Calculated properties

Ba2Cd2P2Te (R-3m) by r²SCAN+rVV10 => average volume per atom 29.9 Å^3/atom
tetragonal spinel Mn3O4 by DFT-PBE => average volume per atom 11.3 Å^3/atom [experimental value: volume 11.16 Å³/atom (diffraction)]
triclinic Al2CrBO6 (P1, No. 1) by r²SCAN+U => average volume per atom 8.5 Å^3/atom
orthorhombic CsLaZnTe3 (Cmcm, No. 63) by DFT-r2SCAN => average volume per atom 39.7 Å^3/atom [experimental value: volume 37.97 Å³/atom (153 K, diffraction)]
orthorhombic Na2CoCl4 (Pnma, No. 62) by r²SCAN+U+rVV10 => average volume per atom 24.4 Å^3/atom
orthorhombic CeOF2 (Pnma, No. 62) by DFT-r2SCAN => average volume per atom 13.6 Å^3/atom
orthorhombic Lu3O4I (Cmcm, No. 63) by DFT-r2SCAN => average volume per atom 16.7 Å^3/atom
monoclinic PbCu2O2 (C2/c, No. 15) by DFT-PBE => average volume per atom 15.8 Å^3/atom [experimental value: volume 15.08 Å³/atom (diffraction)]
monoclinic Hf5Sn2Te4S8 (C2/m, No. 12) by r²SCAN+rVV10 => average volume per atom 26.8 Å^3/atom
cubic Li3Lu4Pt4Si4 (P-43m, No. 215) by DFT-r2SCAN => average volume per atom 16.8 Å^3/atom
trigonal RbCd2Bi2 (P-3m1, No. 164) by DFT (LDA) => average volume per atom 33.3 Å^3/atom
cubic Sc4Rh7Ge6 (Im-3m, No. 229) by DFT-r2SCAN => average volume per atom 15.8 Å^3/atom
tetragonal Li4NiPtSb2 (I-42d, No. 122) by DFT-r2SCAN => average volume per atom 14.9 Å^3/atom
tetragonal Na2PtH4 (P4/mmm, No. 123) by DFT-r2SCAN => average volume per atom 12.5 Å^3/atom [experimental value: Na2PtH4 (I4/mmm): volume 13.49 Å³/atom (diffraction)]
tetragonal PdTl5Pb2 (I4/m, No. 87) by DFT-PBEsol => average volume per atom 27.1 Å^3/atom
orthorhombic Tl2Cu2SnS4 (Ibam, No. 72) by DFT-r2SCAN => average volume per atom 23.0 Å^3/atom [experimental value: volume 22.58 Å³/atom (175 K, diffraction)]
hexagonal YPt2Al (P63/mmc, No. 194) by DFT-r2SCAN => average volume per atom 18.9 Å^3/atom
half-Heusler NbCoSb (F-43m, No. 216) by DFT-PBE => average volume per atom 17.8 Å^3/atom
cubic FeF3 (Pm-3m, No. 221) by DFT-HSE06 => average volume per atom 14.3 Å^3/atom [experimental value: FeF3 (R-3c): volume 12.98 Å³/atom (diffraction)]
hexagonal UPdP (P63/mmc, No. 194) by DFT-PBE => average volume per atom 19.1 Å^3/atom
ilmenite-type ZnTiO3 by DFT-r2SCAN => average volume per atom 10.3 Å^3/atom
Ho4OsZn3 (P4/mmm) by DFT-r2SCAN => average volume per atom 21.3 Å^3/atom
Ca7Sb3ON (I4mm) by r²SCAN+rVV10 => average volume per atom 24.2 Å^3/atom
YNi3Si2 (P6/mmm) by DFT-PBE => average volume per atom 14.1 Å^3/atom
monoclinic PN2H (C2, No. 5) by DFT-PBE => average volume per atom 14.5 Å^3/atom
monoclinic ZnTh2TiP2N8 (C2, No. 5) by DFT-r2SCAN => average volume per atom 12.2 Å^3/atom
MnO(OH) (Pmn21) by r²SCAN+rVV10 => average volume per atom 8.6 Å^3/atom [experimental value: MnO(OH) (Pnma): volume 8.72 Å³/atom (diffraction)]
CaMnTc2O6 (Pc) by r²SCAN+U => average volume per atom 11.4 Å^3/atom
tetragonal ordered Mg0.5Zn0.5Se (I-42d, No. 122) by r²SCANh => average volume per atom 24.4 Å^3/atom
rhombohedral LiSc2NbC2 (R-3m, No. 166) by DFT-r2SCAN => average volume per atom 16.0 Å^3/atom
orthorhombic Co2CrBr6 (Pnnm, No. 58) by PBE+U => average volume per atom 27.5 Å^3/atom
trigonal PaV2O6 (P-31m, No. 162) by DFT-r2SCAN => average volume per atom 11.6 Å^3/atom